{"formula": "Cd3PSb", "sg": "Cmme", "case": "cell parameters taken from Cd3PAs", "xc": "PBEsol", "remark": "doubtful", "density of states within about 0.2 eV of the Fermi energy [states/eV per atom]": 0.208}
{"formula": "Zr4Pb4C5Ge3", "sg": "P3m1", "xc": "vdW-DF-C09", "density of states within about 0.4 eV of the Fermi energy [states/eV per atom]": 0.441}
{"formula": "MoNb", "sg": "Cmmm", "xc": "PBE", "DOS at the Fermi level [states/eV per atom]": 0.610, "mean Fermi velocity ⟨v_F⟩ [10⁵ m/s]": 7.843, "Voigt–Reuss–Hill shear modulus [GPa]": 73.84, "E_Hill [GPa]": 198.8, "polycrystalline Poisson's ratio ν (Hill average)": 0.346, "speed of sound (longitudinal, polycrystalline) [km/s]": 5.796}
{"formula": "ZrP2S6", "sg": "Fdd2", "xc": "LAK", "direction-averaged hole mass m_h (harmonic mean) [m_e]": 1.643}
{"formula": "CdS", "sg": "P6_3mc", "xc": "PBEsol", "calculated lowest direct bandgap [eV]": 1.014, "experimental value": "CdS (sphalerite, F-43m): band gap = 2.42 eV (298 K)"}
{"formula": "CoS", "sg": "P63/mmc", "xc": "PBEsol", "density of states within about 0.4 eV of the Fermi energy [states/eV per atom]": 0.943}
{"formula": "MoTiN", "sg": "Fdd2", "xc": "r²SCAN", "average volume per atom [Å3/atom]": 12}
{"formula": "Cu3AsSe4", "sg": "I-42m", "case": "+2% biaxial strain in (001), no Poisson relaxation", "xc": "r²SCAN", "calculated energy band gap [eV]": 0.0, "experimental value": "unstrained Cu3AsSe4 (I-42m): band gap = 0.88 eV (298 K)"}
{"formula": "NiCoMo2P2", "sg": "P-62m", "case": "at 6 gigapascals", "xc": "PBEsol", "density of states within about 0.4 eV of the Fermi energy [states/eV per atom]": 0.616}
{"formula": "Bi3SbS3Te3", "case": "nanosheet, isotropic in-plane strain of +2%", "xc": "r²SCAN", "remark": "doubtful", "ionisation energy [eV]": 6.0}
{"formula": "SnCa3O", "sg": "Pm-3m", "case": "cell parameters taken from Sr3SnO", "xc": "HSE06", "calculated lowest direct bandgap [eV]": 0.600}
{"formula": "ordered Ge0.1Si0.9", "sg": "R3m", "xc": "Tersoff (force field)", "lowest optical phonon frequency at Γ (imaginary shown as negative) [cm-1]": 78.94}
{"formula": "Bi4Pb7Se13", "sg": "C2/m", "case": "-0.5% [100] uniaxial strain", "xc": "GFN1-xTB (tight binding)", "average volume per atom [Å3/atom]": 26, "experimental value": "unstrained Bi4Pb7Se13 (C2/m): volume = 28.80 Å³/atom (300 K, diffraction)"}
{"formula": "alpha-MgH2", "xc": "LDA", "remark": "doubtful: it includes the strain energy of another functional's geometry", "ΔE relative to Pbcn [meV/atom]": 2.18}
{"formula": "ordered Zn0.25Cd0.75S", "sg": "Pm", "case": "ordered, space group P1, 42% unlike pairs", "xc": "r²SCAN", "formation energy per atom [eV per atom]": -0.8}
{"formula": "Ti2W3Hf3C4", "sg": "P3m1", "xc": "PBE", "density of states within about 0.4 eV of the Fermi energy [states/eV per atom]": 0.719}
{"formula": "fluorite-type MgF2", "xc": "GLLB-SC", "direction-averaged hole mass m_h (harmonic mean) [m_e]": 2.300}
{"formula": "Bi2Nb3Sc3", "sg": "Amm2", "case": "at 2 gigapascals", "xc": "PBEsol", "density of states within about 0.2 eV of the Fermi energy [states/eV per atom]": 0.903}
{"formula": "RuSi", "sg": "P63/mmc", "case": "started as NiAs type", "xc": "PBE", "density of states within about 0.2 eV of the Fermi energy [states/eV per atom]": 0.533, "mean Fermi velocity ⟨v_F⟩ [10⁵ m/s]": 2.285, "ΔE relative to P213 [meV/atom]": 237.2}
{"formula": "Ga2Al2GeO8", "sg": "C2/m", "xc": "PBE", "cell length a [angstrom]": 12.24, "unit cell dimension b [angstrom]": 3.005, "unit cell dimension c [angstrom]": 9.381, "crystal density [g/cc]": 4.614, "average nearest-neighbor distance [angstrom]": 1.825, "conventional unit-cell parameter β [degrees]": 124.8}
{"formula": "WSeS", "sg": "P-6m2", "xc": "PBE+D3(BJ)", "average volume per atom [Å3/atom]": 19}
{"formula": "Al3Sc2YN6", "sg": "Cm", "xc": "PBEsol", "bulk modulus B_0 [GPa]": 156}
{"formula": "PtPdSi2", "sg": "P2_1/m", "xc": "PBE", "crystal density [g/cc]": 9.754, "average nearest-neighbor distance [angstrom]": 2.445, "cell length a [angstrom]": 5.616, "unit cell dimension b [angstrom]": 3.587, "unit cell dimension c [angstrom]": 6.046, "conventional unit-cell parameter β [degrees]": 90.15}
{"formula": "TiO2", "sg": "P6_222", "xc": "rigid-ion Morse (force field)", "ΔE relative to P3121 [meV/atom]": -0.01}
{"formula": "Pb4AuPd", "sg": "I422", "xc": "PBEsol", "density of states within about 0.2 eV of the Fermi energy [states/eV per atom]": 0.442}
{"formula": "CuBiTe2", "sg": "R3m", "xc": "LAK", "density of states within about 0.2 eV of the Fermi energy [states/eV per atom]": 0.239}
{"formula": "AgAlTe2", "sg": "P-42_1m", "xc": "LAK", "remark": "doubtful: it includes the strain energy of another functional's geometry", "formation energy per atom [eV per atom]": -0.1}
{"formula": "AlSb", "sg": "Pa-3", "xc": "LAK", "calculated lowest direct bandgap [eV]": 0.358, "experimental value": "AlSb (cubic): smallest direct gap = 2.3 eV (4.2 K, at the Γ point)"}
{"formula": "Al2Hg2Li", "sg": "P4/nmm", "xc": "PET-OMAD-S (machine-learned potential)", "average volume per atom [Å3/atom]": 21}
{"formula": "Rh3Cu4Al5", "sg": "Cmm2", "xc": "PET-OMat-S (machine-learned potential)", "formation energy per atom [eV per atom]": -0.2}
{"formula": "CoFeO2", "sg": "P4/mmm", "case": "under biaxial strain of +1.5% in the (001) plane", "xc": "PBEsol", "remark": "not the ground state", "calculated energy band gap [eV]": 0.0}
{"formula": "TiBa2O4", "sg": "I4/mmm", "case": "cell parameters taken from Ba2HfO4", "xc": "PET-MAD-S 1.6 (machine-learned potential)", "elastic tensor component C44 [GPa]": 47.54}